First-principles data

With Boltzmann equation in r2SCAN, we obtain for Fe2SrOS2 [Pmmn, orthorhombic] a ratio of coherence conductivity κ_c to total lattice thermal conductivity κ_L at 300 K (BTE with the r2SCAN functional) of 3.23 % and a ⟨Γ/ω⟩ (phonon BTE, r2SCAN, 300 K) of 1.95 %. With Boltzmann equation in r2SCAN, we obtain for orthorhombic GaLaO3 [Pnma, orthorhombic] a ratio of coherence conductivity κ_c to total lattice thermal conductivity κ_L at 300 K (BTE with the r2SCAN functional) of 12.51 %, a lattice thermal conductivity anisotropy ratio κ_max/κ_min at 300 K (BTE, r2SCAN) of 1.38, a smallest principal value of the lattice thermal conductivity tensor at 300 K calculated with the r²SCAN functional of 3.94 W/mK, a ⟨Γ/ω⟩ (phonon BTE, r2SCAN, 300 K) of 3.02 % and a directionally averaged lattice thermal conductivity κ_L at 300 K from the r2SCAN phonon BTE of 4.78 W/mK. Calculations on Mg2GeS4 [Pnma, orthorhombic] with Boltzmann equation in r2SCAN+rVV10 yield a ratio of coherence conductivity κ_c to total lattice thermal conductivity κ_L at 300 K (BTE with the r2SCAN functional) of 7.24 %, a lattice thermal conductivity anisotropy ratio κ_max/κ_min at 300 K (BTE, r2SCAN) of 1.84, a κ_lat along the lowest-conductivity axis (T = 300 K, BTE, r²SCAN) of 3.41 W/mK, a ⟨Γ/ω⟩ (phonon BTE, r2SCAN, 300 K) of 1.59 % and a directionally averaged lattice thermal conductivity κ_L at 300 K from the r2SCAN phonon BTE of 4.81 W/mK. Calculations on the zinc selenide ZnSe [P6222, hexagonal] with Boltzmann equation in r2SCAN+rVV10 yield a ratio of coherence conductivity κ_c to total lattice thermal conductivity κ_L at 300 K (BTE with the r2SCAN functional) of 4.49 %, a lattice thermal conductivity anisotropy ratio κ_max/κ_min at 300 K (BTE, r2SCAN) of 1.05, a κ_lat along the lowest-conductivity axis (T = 300 K, BTE, r²SCAN) of 5.63 W/mK, a ⟨Γ/ω⟩ (phonon BTE, r2SCAN, 300 K) of 2.15 % and a directionally averaged lattice thermal conductivity κ_L at 300 K from the r2SCAN phonon BTE of 5.73 W/mK. When ZnSe (F-43m) is measured, the thermal conductivity is 18 W/(m K) (300 K, CVD material). With Boltzmann equation in r2SCAN, we obtain for LiGe3SbTe5 [R3m, rhombohedral] a ratio of coherence conductivity κ_c to total lattice thermal conductivity κ_L at 300 K (BTE with the r2SCAN functional) of 27.79 %, a lattice thermal conductivity anisotropy ratio κ_max/κ_min at 300 K (BTE, r2SCAN) of 3.26, a κ_lat along the lowest-conductivity axis (T = 300 K, BTE, r²SCAN) of 0.34 W/mK, a ⟨Γ/ω⟩ (phonon BTE, r2SCAN, 300 K) of 7.24 % and an average κ_L (r2SCAN, 300 K) of 0.857 W/mK. Calculations on the magnesium cadmium zinc sulfide Mg2CdZn2S5 [I-4m2, tetragonal] with Boltzmann equation in r2SCAN yield a ratio of coherence conductivity κ_c to total lattice thermal conductivity κ_L at 300 K (BTE with the r2SCAN functional) of 1.00 %, a κ_ph anisotropy (most conductive over least conductive direction) at T = 300 K in r2SCAN of 1.71, a smallest principal value of the lattice thermal conductivity tensor at 300 K calculated with the r²SCAN functional of 6.32 W/mK, an average frequency-normalised phonon broadening at 300 K at the r2SCAN level of 1.4 % and a directionally averaged lattice thermal conductivity κ_L at 300 K from the r2SCAN phonon BTE of 9.32 W/mK. Calculations on Pd6Ag3Te [P21/m] with Boltzmann equation in r2SCAN yield a ratio of coherence conductivity κ_c to total lattice thermal conductivity κ_L at 300 K (BTE with the r2SCAN functional) of 34.81 % and a ⟨Γ/ω⟩ (phonon BTE, r2SCAN, 300 K) of 3.84 %. With Boltzmann equation in r2SCAN, we obtain for Ca2SnO4 [Pbam] a ratio of coherence conductivity κ_c to total lattice thermal conductivity κ_L at 300 K (BTE with the r2SCAN functional) of 3.07 %, a lattice thermal conductivity anisotropy ratio κ_max/κ_min at 300 K (BTE, r2SCAN) of 1.95, a smallest principal value of the lattice thermal conductivity tensor at 300 K calculated with the r²SCAN functional of 8.68 W/mK, a ⟨Γ/ω⟩ (phonon BTE, r2SCAN, 300 K) of 1.41 % and a directionally averaged lattice thermal conductivity κ_L at 300 K from the r2SCAN phonon BTE of 11.47 W/mK. Calculations on the strontium aluminum nitride Sr3Al2N4 [Pnna, orthorhombic] with Boltzmann equation in r2SCAN yield a ratio of coherence conductivity κ_c to total lattice thermal conductivity κ_L at 300 K (BTE with the r2SCAN functional) of 14.90 %, a lattice thermal conductivity anisotropy ratio κ_max/κ_min at 300 K (BTE, r2SCAN) of 2.22, a smallest principal value of the lattice thermal conductivity tensor at 300 K calculated with the r²SCAN functional of 2.63 W/mK, a ⟨Γ/ω⟩ (phonon BTE, r2SCAN, 300 K) of 1.80 % and a directionally averaged lattice thermal conductivity κ_L at 300 K from the r2SCAN phonon BTE of 3.74 W/mK. Calculations on TiSrTeO6 [P312, trigonal] with Boltzmann equation in r2SCAN yield a ratio of coherence conductivity κ_c to total lattice thermal conductivity κ_L at 300 K (BTE with the r2SCAN functional) of 3.10 %, a lattice thermal conductivity anisotropy ratio κ_max/κ_min at 300 K (BTE, r2SCAN) of 1.71, a κ_lat along the lowest-conductivity axis (T = 300 K, BTE, r²SCAN) of 4.02 W/mK, an average frequency-normalised phonon broadening at 300 K at the r2SCAN level of 1.8 % and an average κ_L (r2SCAN, 300 K) of 5.93 W/mK. With Boltzmann equation in r2SCAN, we obtain for cubic Sc2O3 [Ia-3] a ratio of coherence conductivity κ_c to total lattice thermal conductivity κ_L at 300 K (BTE with the r2SCAN functional) of 8.73 %, a lattice thermal conductivity anisotropy ratio κ_max/κ_min at 300 K (BTE, r2SCAN) of 1.00, a κ_lat along the lowest-conductivity axis (T = 300 K, BTE, r²SCAN) of 14.21 W/mK, a ⟨Γ/ω⟩ (phonon BTE, r2SCAN, 300 K) of 1.15 % and an average κ_L (r2SCAN, 300 K) of 14.2 W/mK. Measurements on it find a thermal conductivity of 18 W/(m K) (single crystal, undoped). Calculations on Cu3PSe4 [Pmn21] with Boltzmann equation in r2SCAN yield a ratio of coherence conductivity κ_c to total lattice thermal conductivity κ_L at 300 K (BTE with the r2SCAN functional) of 4.48 %, a κ_ph anisotropy (most conductive over least conductive direction) at T = 300 K in r2SCAN of 1.27, a smallest principal value of the lattice thermal conductivity tensor at 300 K calculated with the r²SCAN functional of 2.63 W/mK, an average frequency-normalised phonon broadening at 300 K at the r2SCAN level of 3.4 % and a directionally averaged lattice thermal conductivity κ_L at 300 K from the r2SCAN phonon BTE of 2.91 W/mK. Calculations on YSb3Te6 [P21/m] with Boltzmann equation in r2SCAN+rVV10 yield a ratio of coherence conductivity κ_c to total lattice thermal conductivity κ_L at 300 K (BTE with the r2SCAN functional) of 18.44 %, a lattice thermal conductivity anisotropy ratio κ_max/κ_min at 300 K (BTE, r2SCAN) of 3.25, a κ_lat along the lowest-conductivity axis (T = 300 K, BTE, r²SCAN) of 0.45 W/mK, a ⟨Γ/ω⟩ (phonon BTE, r2SCAN, 300 K) of 2.89 % and a directionally averaged lattice thermal conductivity κ_L at 300 K from the r2SCAN phonon BTE of 0.85 W/mK. With Boltzmann equation in r2SCAN+rVV10, we obtain for MgCu2SiTe4 [I-42m, tetragonal] a ratio of coherence conductivity κ_c to total lattice thermal conductivity κ_L at 300 K (BTE with the r2SCAN functional) of 1.12 %, a lattice thermal conductivity anisotropy ratio κ_max/κ_min at 300 K (BTE, r2SCAN) of 1.26, a κ_lat along the lowest-conductivity axis (T = 300 K, BTE, r²SCAN) of 5.19 W/mK, a ⟨Γ/ω⟩ (phonon BTE, r2SCAN, 300 K) of 1.26 % and a directionally averaged lattice thermal conductivity κ_L at 300 K from the r2SCAN phonon BTE of 6.08 W/mK. With Boltzmann equation in r2SCAN, we obtain for KY(TeO3)2 [Pnma] a ratio of coherence conductivity κ_c to total lattice thermal conductivity κ_L at 300 K (BTE with the r2SCAN functional) of 44.11 %, a lattice thermal conductivity anisotropy ratio κ_max/κ_min at 300 K (BTE, r2SCAN) of 2.19, a smallest principal value of the lattice thermal conductivity tensor at 300 K calculated with the r²SCAN functional of 0.613 W/mK, a ⟨Γ/ω⟩ (phonon BTE, r2SCAN, 300 K) of 7.37 % and a directionally averaged lattice thermal conductivity κ_L at 300 K from the r2SCAN phonon BTE of 0.89 W/mK. Calculations on ilmenite TiMgO3 with Boltzmann equation in r2SCAN yield a ratio of coherence conductivity κ_c to total lattice thermal conductivity κ_L at 300 K (BTE with the r2SCAN functional) of 4.69 %, a lattice thermal conductivity anisotropy ratio κ_max/κ_min at 300 K (BTE, r2SCAN) of 1.08, a κ_lat along the lowest-conductivity axis (T = 300 K, BTE, r²SCAN) of 11.35 W/mK, a ⟨Γ/ω⟩ (phonon BTE, r2SCAN, 300 K) of 1.77 % and an average κ_L (r2SCAN, 300 K) of 11.98 W/mK. Experimentally, TiMgO3 (R-3) has a thermal conductivity of 6.7 W/(m K) (ceramic, 298 K, 1.7% porosity). With Boltzmann equation in r2SCAN+rVV10, we obtain for the aluminum antimonide AlSb a ratio of coherence conductivity κ_c to total lattice thermal conductivity κ_L at 300 K (BTE with the r2SCAN functional) of 0.56 %, a lattice thermal conductivity anisotropy ratio κ_max/κ_min at 300 K (BTE, r2SCAN) of 1.00, a κ_lat along the lowest-conductivity axis (T = 300 K, BTE, r²SCAN) of 56.30 W/mK, an average frequency-normalised phonon broadening at 300 K from r2SCAN including dispersion interactions of 0.2 % and a directionally averaged lattice thermal conductivity κ_L at 300 K from the r2SCAN phonon BTE of 56.30 W/mK. When it is measured, the thermal conductivity is 57 W/(m K) (300 K, handbook value). Calculations on Sn2Hg2Sb3P [C2, monoclinic] with Boltzmann equation in r2SCAN+rVV10 yield a ratio of coherence conductivity κ_c to total lattice thermal conductivity κ_L at 300 K (BTE with the r2SCAN functional) of 7.62 % and a ⟨Γ/ω⟩ (phonon BTE, r2SCAN, 300 K) of 3.09 %. With Boltzmann equation in r2SCAN, we obtain for chalcopyrite MgSiAs2 [I-42d] a ratio of coherence conductivity κ_c to total lattice thermal conductivity κ_L at 300 K (BTE with the r2SCAN functional) of 0.59 %, a lattice thermal conductivity anisotropy ratio κ_max/κ_min at 300 K (BTE, r2SCAN) of 1.01, a κ_lat along the lowest-conductivity axis (T = 300 K, BTE, r²SCAN) of 21.06 W/mK, a ⟨Γ/ω⟩ (phonon BTE, r2SCAN, 300 K) of 0.53 % and a directionally averaged lattice thermal conductivity κ_L at 300 K from the r2SCAN phonon BTE of 21.16 W/mK. With Boltzmann equation in r2SCAN, we obtain for chalcopyrite ZnSnP2 [I-42d] a ratio of coherence conductivity κ_c to total lattice thermal conductivity κ_L at 300 K (BTE with the r2SCAN functional) of 0.46 %, a lattice thermal conductivity anisotropy ratio κ_max/κ_min at 300 K (BTE, r2SCAN) of 1.03, a κ_lat along the lowest-conductivity axis (T = 300 K, BTE, r²SCAN) of 37.75 W/mK, a ⟨Γ/ω⟩ (phonon BTE, r2SCAN, 300 K) of 0.36 % and an average κ_L (r2SCAN, 300 K) of 38.1 W/mK. As measured, it has a thermal conductivity of 4.2 W/(m K) (polycrystal, 300 K, flash thermal diffusivity). Calculations on Ga2SiTe [I-42d, tetragonal] with Boltzmann equation in r2SCAN yield a ratio of coherence conductivity κ_c to total lattice thermal conductivity κ_L at 300 K (BTE with the r2SCAN functional) of 1.00 %, a lattice thermal conductivity anisotropy ratio κ_max/κ_min at 300 K (BTE, r2SCAN) of 1.12, a κ_lat along the lowest-conductivity axis (T = 300 K, BTE, r²SCAN) of 10.89 W/mK, a ⟨Γ/ω⟩ (phonon BTE, r2SCAN, 300 K) of 0.60 % and an average κ_L (r2SCAN, 300 K) of 11.8 W/mK. With Boltzmann equation in r2SCAN, we obtain for ZnYPO [R-3m, rhombohedral] a ratio of coherence conductivity κ_c to total lattice thermal conductivity κ_L at 300 K (BTE with the r2SCAN functional) of 2.19 %, a lattice thermal conductivity anisotropy ratio κ_max/κ_min at 300 K (BTE, r2SCAN) of 1.62, a smallest principal value of the lattice thermal conductivity tensor at 300 K calculated with the r²SCAN functional of 6.06 W/mK, a ⟨Γ/ω⟩ (phonon BTE, r2SCAN, 300 K) of 2.01 % and a directionally averaged lattice thermal conductivity κ_L at 300 K from the r2SCAN phonon BTE of 8.55 W/mK. With Boltzmann equation in r2SCAN, we obtain for the actinium iridium oxide Ac6IrO12 [R-3, rhombohedral] a ratio of coherence conductivity κ_c to total lattice thermal conductivity κ_L at 300 K (BTE with the r2SCAN functional) of 9.00 % and an average frequency-normalised phonon broadening at 300 K at the r2SCAN level of 2.2 %. Calculations on BaGa2SiSe6 [P1] with Boltzmann equation in r2SCAN+rVV10 yield a ratio of coherence conductivity κ_c to total lattice thermal conductivity κ_L at 300 K (BTE with the r2SCAN functional) of 10.91 %, a lattice thermal conductivity anisotropy ratio κ_max/κ_min at 300 K (BTE, r2SCAN) of 1.17, a κ_lat along the lowest-conductivity axis (T = 300 K, BTE, r²SCAN) of 0.85 W/mK, a ⟨Γ/ω⟩ (phonon BTE, r2SCAN, 300 K) of 2.03 % and a directionally averaged lattice thermal conductivity κ_L at 300 K from the r2SCAN phonon BTE of 0.90 W/mK. Calculations on TiLaSbO6 [P312, trigonal] with Boltzmann equation in r2SCAN yield a ratio of coherence conductivity κ_c to total lattice thermal conductivity κ_L at 300 K (BTE with the r2SCAN functional) of 4.90 %, a lattice thermal conductivity anisotropy ratio κ_max/κ_min at 300 K (BTE, r2SCAN) of 1.24, a κ_lat along the lowest-conductivity axis (T = 300 K, BTE, r²SCAN) of 4.28 W/mK, a ⟨Γ/ω⟩ (phonon BTE, r2SCAN, 300 K) of 2.02 % and an average κ_L (r2SCAN, 300 K) of 4.96 W/mK. Calculations on CuSc2Se4 [Fd-3m] with Boltzmann equation in r2SCAN+rVV10 yield a ratio of coherence conductivity κ_c to total lattice thermal conductivity κ_L at 300 K (BTE with the r2SCAN functional) of 3.00 % and a ⟨Γ/ω⟩ (phonon BTE, r2SCAN, 300 K) of 1.20 %. With Boltzmann equation in r2SCAN, we obtain for RuBaTeO6 [P312, trigonal] a ratio of coherence conductivity κ_c to total lattice thermal conductivity κ_L at 300 K (BTE with the r2SCAN functional) of 3.92 % and a ⟨Γ/ω⟩ (phonon BTE, r2SCAN, 300 K) of 1.65 %. With Boltzmann equation in r2SCAN, we obtain for NaP [P212121] a ratio of coherence conductivity κ_c to total lattice thermal conductivity κ_L at 300 K (BTE with the r2SCAN functional) of 26.85 %, a lattice thermal conductivity anisotropy ratio κ_max/κ_min at 300 K (BTE, r2SCAN) of 1.55, a κ_lat along the lowest-conductivity axis (T = 300 K, BTE, r²SCAN) of 0.89 W/mK, a ⟨Γ/ω⟩ (phonon BTE, r2SCAN, 300 K) of 4.63 % and a directionally averaged lattice thermal conductivity κ_L at 300 K from the r2SCAN phonon BTE of 1.06 W/mK. With Boltzmann equation in r2SCAN, we obtain for In2CuAsTe2 [I-4m2, tetragonal] a ratio of coherence conductivity κ_c to total lattice thermal conductivity κ_L at 300 K (BTE with the r2SCAN functional) of 0.78 % and a ⟨Γ/ω⟩ (phonon BTE, r2SCAN, 300 K) of 1.26 %. Calculations on the barium indium oxide Ba3In2O6 [I4/mmm, tetragonal] with Boltzmann equation in r2SCAN yield a ratio of coherence conductivity κ_c to total lattice thermal conductivity κ_L at 300 K (BTE with the r2SCAN functional) of 15.30 %, a lattice thermal conductivity anisotropy ratio κ_max/κ_min at 300 K (BTE, r2SCAN) of 1.38, a κ_lat along the lowest-conductivity axis (T = 300 K, BTE, r²SCAN) of 1.90 W/mK, a ⟨Γ/ω⟩ (phonon BTE, r2SCAN, 300 K) of 5.74 %, a directionally averaged lattice thermal conductivity κ_L at 300 K from the r2SCAN phonon BTE of 2.38 W/mK and a r²SCAN κ_l,avg at T = 300 K and grain size d = 20 nm of 1.55 W/mK. Calculations on antiperovskite Li3OBr [Pm-3m] with Boltzmann equation in r2SCAN yield a ratio of coherence conductivity κ_c to total lattice thermal conductivity κ_L at 300 K (BTE with the r2SCAN functional) of 8.00 %, a lattice thermal conductivity anisotropy ratio κ_max/κ_min at 300 K (BTE, r2SCAN) of 1.00, a κ_lat along the lowest-conductivity axis (T = 300 K, BTE, r²SCAN) of 5.14 W/mK, a ⟨Γ/ω⟩ (phonon BTE, r2SCAN, 300 K) of 4.10 % and an average κ_L (r2SCAN, 300 K) of 5.14 W/mK. Calculations on stannite SnCdCu2Te4 with Boltzmann equation in r2SCAN+rVV10 yield a ratio of coherence conductivity κ_c to total lattice thermal conductivity κ_L at 300 K (BTE with the r2SCAN functional) of 1.70 %, a lattice thermal conductivity anisotropy ratio κ_max/κ_min at 300 K (BTE, r2SCAN) of 1.31, a κ_lat along the lowest-conductivity axis (T = 300 K, BTE, r²SCAN) of 4.29 W/mK, a ⟨Γ/ω⟩ (phonon BTE, r2SCAN, 300 K) of 1.88 % and a mean phonon thermal conductivity κ_ph at 300 K calculated using r2SCAN with van der Waals corrections of 5.19 W/mK.